DFT-PBEsol run on La-Ag-Cu compound La2AgCu (#38) (remark: without LO-TO splitting) finished: highest optical phonon frequency at Γ = 143 cm^-1
r2SCAN+D3(BJ) run on AgZnCl3 (silver zinc chloride) (#36) (remark: without LO-TO splitting) finished: highest optical phonon frequency at Γ = 319 cm^-1
DFT-HSE06 run on RbAgTiF6 (rubidium silver titanium fluoride) (#149) (remark: without LO-TO splitting) finished: highest optical phonon frequency at Γ = 598 cm^-1
SevenNet-0 (machine-learned potential) run on Ti7GaN2 (titanium gallium nitride) (#225) (remark: without LO-TO splitting) finished: highest optical phonon frequency at Γ = 459 cm^-1
DFT-PBEsol run on tiemannite (mercury selenide), biaxially strained by -1% in the (110) plane (remark: without LO-TO splitting) finished: highest optical phonon frequency at Γ = 128 cm^-1; vs expt.: unstrained HgSe (F-43m): highest zone-centre phonon 132 cm⁻¹ (far-infrared reflectivity)
DFT (LDA) run on SnGe2C (R3m) (remark: without LO-TO splitting) finished: highest optical phonon frequency at Γ = 612 cm^-1
DFT-PBEsol run on sodium lanthanum titanate (NaLaTi2O6) (#12) (remark: without LO-TO splitting) finished: highest optical phonon frequency at Γ = 849 cm^-1
DFT (LDA) run on ordered Ge0.2Si0.8 (#119) (remark: without LO-TO splitting) finished: highest optical phonon frequency at Γ = 504 cm^-1
MACE-MPA-0 (machine-learned potential) run on GeSe3Sn2 (#156), biaxially strained by +1.6% in the (11-20) plane (remark: without LO-TO splitting) finished: highest optical phonon frequency at Γ = 169 cm^-1
DFT-PBEsol run on Ga5Sb3Se3 (Pmm2) (remark: without LO-TO splitting) finished: highest optical phonon frequency at Γ = 269 cm^-1
PET-OMat-S (machine-learned potential) run on SrCr2C2 (strontium chromium carbide) (#139), biaxially strained by +1% in the (001) plane (remark: without LO-TO splitting) finished: highest optical phonon frequency at Γ = 587 cm^-1
SevenNet-l3i5 (machine-learned potential) run on Cr2Ta2C3 (chromium tantalum carbide) (#12), biaxially strained by +2% in the (010) plane (remark: without LO-TO splitting) finished: highest optical phonon frequency at Γ = 634 cm^-1
rVV10 run on manganese aluminum (MnAl) (#123), at a pressure of 15 GPa (remark: doubtful: the cells may differ in a second way, such as a distortion that only some of them made, so their differences needn't come from the stated change; without LO-TO splitting) finished: highest optical phonon frequency at Γ = 387 cm^-1
PET-OMat-S (machine-learned potential) run on WC-type tantalum carbide, [11-20]–[1-100] shear strain: +2.25% (remark: without LO-TO splitting) finished: highest optical phonon frequency at Γ = 493 cm^-1
HSE03 run on Hf2AlC MAX phase (P63/mmc) (remark: without LO-TO splitting) finished: highest optical phonon frequency at Γ = 613 cm^-1
DFT-r2SCAN run on C15 Cr2Zr (#227) (remark: without LO-TO splitting) finished: highest optical phonon frequency at Γ = 330 cm^-1
DFT-r2SCAN run on PoGa2S4 (I4/m), +1.2% biaxial strain in the (001) plane (remark: without LO-TO splitting) finished: highest optical phonon frequency at Γ = 401 cm^-1
HSE06+D3 run on LiI (P-3m1) (remark: without LO-TO splitting) finished: highest optical phonon frequency at Γ = 289 cm^-1; vs expt.: LiI (Fm-3m): highest zone-centre phonon 144 cm⁻¹ (film, far-infrared transmission)
DFT-PBEsol run on SrInN (strontium indium nitride) (#129) (remark: without LO-TO splitting) finished: highest optical phonon frequency at Γ = 601 cm^-1
SevenNet-0 (machine-learned potential) run on OPb5Sb2Te (#123) (remark: without LO-TO splitting) finished: highest optical phonon frequency at Γ = 125 cm^-1
BEEF-vdW run on CsCl-type InRh (#221), -3% biaxial strain in (001), no Poisson relaxation (remark: without LO-TO splitting) finished: highest optical phonon frequency at Γ = 195 cm^-1
DFT-r2SCAN run on As2In3N (#156), biaxially strained by +2% in the (10-10) plane (remark: without LO-TO splitting) finished: highest optical phonon frequency at Γ = 481 cm^-1
PET-OMat-S (machine-learned potential) run on Pd-Cu-In compound PdCuIn4 (#97) (remark: without LO-TO splitting) finished: highest optical phonon frequency at Γ = 177 cm^-1
DFT-PBEsol run on Ir-Pt compound Ir5Pt (#65), biaxially strained by +1% in the (001) plane (remark: without LO-TO splitting) finished: highest optical phonon frequency at Γ = 197 cm^-1